Computed values

Q: What does DFT-LDA give for NiAlF6 (C2/m, no. 12) (using the PtAlF6 cell parameters)?
A: The max. atomic spin moment ms is 0.815 μB.

Q: What does BLYP give for WRuIr2 (Cmcm, no. 63)?
A: The D(E) averaged from about 0.2 eV below to about 0.2 eV above EF is 0.431 states/eV per atom.

Task: estimate the MACE-MPA-0 (machine-learned potential) result for La3AlS (Pm-3m, no. 221).
Answer: B0 51 GPa

Task: estimate the r2SCAN meta-GGA result for full-Heusler FeCo2Ge (uniaxially strained by -0.8% along [111]).
Answer: volume per atom 11.5 A^3/atom

Q: What does ωB97X give for GaAl2N3 (I4/mmm, no. 139) ((001)-plane biaxial strain: -2.4%, cell clamped out of plane)?
A: The calculated Eg^dir is 10.65 eV.
As measured, GaAl2N3 (alloy, P63mc) has a band gap of 4.87 eV (film, optical transmittance and reflectance).

Task: estimate the evGW0@r2SCAN result for Mg3Hg2Se3Te2 (Cm, no. 8).
Answer: calculated Eg^dir 1.511 eV

Task: estimate the DFT (PBEsol) result for HfNbCSn (P-6m2) (on the lattice of VNbCSn).
Answer: resistivity ρ at 300 K 26.2 μΩ-cm

Q: What does PET-OMAD-S (machine-learned potential) give for Sc2InY2N5 (C2/m, no. 12)?
A: The minimum optical phonon frequency ω_min at the Γ point (imaginary modes negative) is 99.49 cm^-1, the orientation-averaged phonon thermal conductivity at 300 K is 6.030 W/m·K and the mean κ_lat of the monoisotopic crystal at T = 300 K is 6.032 W/m·K.